## LiAlTe2 (I-42d), Cd substituting for Al, 1 in 16
DFT-HSE06 results
calculated width of the largest electronic gap close to E_F: 2.974 eV
calculated highest occupied to lowest unoccupied eigenvalue gap: 0.000 eV

## NaLiPo₂Se₂S₂ (F222)
AM05 results
remark: doubtful: it includes the strain energy of another functional's geometry
mixing energy relative to NaPoSeS and LiPoSeS in the I-4m2 structure: 2.903 meV/atom

## VPtSSe₃ (Cm)
rVV10 results
lattice parameter a: 23.74 Å
unit-cell parameter b: 3.617 Å
c-axis lattice parameter: 6.008 Å
crystal density: 6.770 g/cm3
average nearest-neighbor distance: 2.446 Å
lattice parameter β (conventional cell): 101.6 degrees

## stishovite (SiO₂) (P4₂/mnm), Pb substitutional on Si (Pb_Si), substituted fraction x = 1/16
GW (G₀W₀@r²SCAN) results
calculated width of the largest electronic gap close to E_F: 5.775 eV
calculated highest occupied to lowest unoccupied eigenvalue gap: 5.775 eV
experiment: undoped SiO2 (P42/mnm): optical gap 8.75 eV (single crystal, 290 K, optical absorption threshold)

## In₇GaP₃As₅ (P1), neutral P-on-As antisite (P_As) (site 4 of 5), supercell size: 32 atoms, reference: pure elements
r²SCAN+SOC results
remark: doubtful: it includes the strain energy of another functional's geometry
formation energy: 0.03 eV

## manganese ruthenium bismuth phosphide (MnRuBiP₃) (Pm)
v2-sregTM results
density of states within about 0.4 eV of the Fermi energy: 0.471 states/eV per atom

## tantalum niobium carbide (Ta₂Nb₄C₃) (Cm), Mo substitutional on Nb (Mo_Nb) (site 4 of 4), substituted fraction x = 1/12
DFT-HSE06 results
substitution energy: 0.83 eV

## (11-20) intermetallic Sc₂Zr₃Zn₂ surface (R3m), 7.2 Å thick film
r²SCAN+SOC results
density of states within about 0.2 eV of the Fermi energy: 1.202 states/eV per atom

## Zr₃C₂O (C2/m), N substitutional on O (N_O), substituted fraction x = 1/6
DFT-PBEsol results
density of states within about 0.4 eV of the Fermi energy: 0.258 states/eV per atom

## intermetallic MgAg₃ZnGa (P2₁/m)
DFT-PBEsol results
average volume per atom: 16.6 Å³ per atom

## magnesium chromium oxide (Mg₂Cr₂O₇) (C2/m), (110)-oriented surface, 14.8 Å thick film
PET-OMat-S (machine-learned potential) results
E_surf: 0.31 J/m^2

## sodium aluminum iodide (NaAlI₄) (I-4), (100)-oriented surface, 10.7 Å thick film
DFT-PBEsol results
E_surf: 0.02 J/m^2

## BaMnS2O8 (R-3), Cl substituting for O (3-fold site), 1 in 32
DFT-r2SCAN results
largest local magnetic moment (spin contribution): 4.456 Bohr magnetons

## Ga₃NP₂ (I-4m2)
DFT-PBEsol results
calculated minimum direct band gap: 0.210 eV

## (110) intermetallic AgAl surface (P4/mmm), 10.1 Å thick film
DFT-r2SCAN results
remark: doubtful
density of states within about 0.2 eV of the Fermi energy: 0.361 states/eV per atom

## HfSnSe₂Te₂ (P-3m1), neutral Te-on-Sn antisite (Te_Sn), supercell size: 24 atoms, reference: pure elements
rVV10 results
formation energy: 1.01 eV